Calculated properties

Within GGA-PBE, gallium trifluoride (GaF3) [R-3c] is found to have a formation energy of -2.6 eV/atom. In the lab, it shows a formation enthalpy of -1163 kJ/mol (298 K).
Within r²SCAN, Ag4 Bi1 In7 [Amm2] is found to have a formation energy of 0.0 eV/atom.
Within GGA-PBEsol, molybdenum diphosphide (MoP2) [C2/m] is found to have a formation energy of -0.6 eV/atom.
Within GGA-PBE, ordered Sn0.25Si0.25Ge0.5 [R3m] (remark: doubtful: it includes the strain energy of another functional's geometry) is found to have a formation energy of 0.1 eV/atom.
Within PET-MAD-S 1.6 (machine-learned potential), Pb2 Pd1 Sn2 [P2/c] is found to have a formation energy of -0.2 eV/atom.
Within GGA-PBE, Li1 O2 Ti1 [P4/mmm] is found to have a formation energy of -2.6 eV/atom.
rock-salt rubidium bromide [Fm-3m] was studied in r²SCAN (remark: doubtful: it includes the strain energy of another functional's geometry), where its formation energy equals -2.1 eV/atom. Measurements on RbBr (Fm-3m) find a formation enthalpy of -389.2 kJ/mol (298 K, thermochemical table).
Si3Ge5 [P-43m] was studied in LDA, where its formation energy equals 0.0 eV/atom.
Within optB86b-vdW, tetragonal thallium monosulfide [I4/mcm] is found to have a formation energy of -0.3 eV/atom. Experimentally, TlS (I4/mcm) has a formation enthalpy of -52.72 kJ/mol (298 K).
Al3Si [P63/mmc] was studied in TPSS, where its formation energy equals 0.1 eV/atom.
Within WC, Ag3 Cu1 I4 [P-43m] is found to have a formation energy of -0.3 eV/atom.
arsenopyrite (iron sulfarsenide) was studied in GGA-PBEsol, where its formation energy equals -0.6 eV/atom.
2H-zinc sulphide was studied in PET-OMAD-S (machine-learned potential), where its formation energy equals -0.8 eV/atom. In experiments on ZnS (phase not stated), the formation enthalpy is -205 kJ/mol, or -1.06 eV/atom (298 K).
Within GGA-PBEsol, zinc-blende Sn0.5Ge0.5 (remark: doubtful: it includes the strain energy of another functional's geometry) is found to have a formation energy of 0.0 eV/atom.
Within rSCAN, Li1 Mg1 O4 V1 [Cmcm] (remark: doubtful: it includes the strain energy of another functional's geometry) is found to have a formation energy of -2.8 eV/atom.
Within LDA, a sheet of TiSn3S7Se [Cm] (1 layer) (remark: doubtful: it includes the strain energy of another functional's geometry) is found to have a formation energy of -0.6 eV/atom.
Within PBE+D3(BJ), Al1 Ga1 In1 S1 Se2 [Cm] is found to have a formation energy of -0.6 eV/atom.
As1 In3 P2 [Cc] was studied in AM05 (remark: doubtful: it includes the strain energy of another functional's geometry), where its formation energy equals -0.2 eV/atom.
Ge1 Hf2 N4 [P2_1/m] was studied in LAK (remark: doubtful: it includes the strain energy of another functional's geometry), where its formation energy equals -1.2 eV/atom.
C1 Cl2 N2 Sr2 [C2/m] was studied in PET-OMat-S (machine-learned potential), where its formation energy equals -1.7 eV/atom.
Within WC, C3 Hf1 Ta2 [P-3m1] (remark: doubtful: it includes the strain energy of another functional's geometry) is found to have a formation energy of -0.9 eV/atom.
Within GGA-PBEsol, Al1 Ga1 N8 Sc4 Y2 [P1] is found to have a formation energy of -1.6 eV/atom.
Within r²SCAN, In1 N3 Sc1 Y1 [P3m1] is found to have a formation energy of -1.3 eV/atom.
ordered InP0.5As0.5 [P3m1] was studied in GGA-PBE (remark: doubtful: it includes the strain energy of another functional's geometry), where its formation energy equals -0.2 eV/atom.